Simulation summary

Task: estimate the DFT (PBE) result for ScGaN$_{2}$ [R$\bar{3}$m] (keeping the ScAlN$_{2}$ lattice).
Answer: K$_{0}$ 260 GPa

Task: estimate the MACE-MPA-0 (machine-learned potential) result for CaCu$_{3}$Os$_{4}$O$_{12}$ [Im$\bar{3}$].
Answer: K$_{0}$ 218 GPa

Q: What does PET-OMat-S (machine-learned potential) give for SrBeTiPb$_{2}$ [P4/nmm]?
A: The K$_{0}$ is 50 GPa.

Task: estimate the GFN1-xTB (tight binding) result for Al$_{4}$P$_{3}$As [P$\bar{4}$m2].
Answer: K$_{0}$ 69 GPa

Task: estimate the MACE-MPA-0 (machine-learned potential) result for Hf$_{3}$SiNb$_{2}$N$_{6}$ [P$\bar{3}$m1].
Answer: K$_{0}$ 247 GPa

Q: What does DFT (PBEsol) give for GeZrO$_{3}$ [Pm$\bar{3}$m]?
A: The K$_{0}$ is 171 GPa.

Q: What does DFT (PBE) give for HfGeSi4N8 [Pm]?
A: The K$_{0}$ is 193 GPa.

Task: estimate the SevenNet-0 (machine-learned potential) result for W$_{2}$TaN$_{3}$ [P$\bar{6}$m2].
Answer: K$_{0}$ 369 GPa

Task: estimate the MACE-MPA-0 (machine-learned potential) result for FeGe2 [P4/mmm].
Answer: K$_{0}$ 138 GPa

Task: estimate the DFT (PBE) result for Mg3ZnSe4 [Cm].
Answer: K$_{0}$ 47 GPa

Q: What does PET-OMAD-S (machine-learned potential) give for BaTaTe$_{3}$ [P6$_{3}$/mmc]?
A: The K$_{0}$ is 43 GPa.

Q: What does MACE-MPA-0 (machine-learned potential) give for GeSi$_{5}$C$_{5}$Sn [Cm]?
A: The K$_{0}$ is 150 GPa.

Task: estimate the SevenNet-l3i5 (machine-learned potential) result for SnGe2SiO8 [Pmmm].
Answer: K$_{0}$ 212 GPa

Task: estimate the DFT (PBE) result for Co$_{3}$Fe [Pm$\bar{3}$m].
Answer: K$_{0}$ 201 GPa

Task: estimate the MACE-MPA-0 (machine-learned potential) result for MgCr$_{2}$O$_{4}$ [Fd$\bar{3}$m] (remark: not the ground state).
Answer: K$_{0}$ 161 GPa
Experiment gives MgCr2O4 (Fd-3m) a bulk modulus of 189.6 GPa (with its pressure derivative fixed at 4, by X-ray diffraction, on a single crystal).

Task: estimate the SevenNet-l3i5 (machine-learned potential) result for LaCo2C2 [I4/mmm].
Answer: K$_{0}$ 134 GPa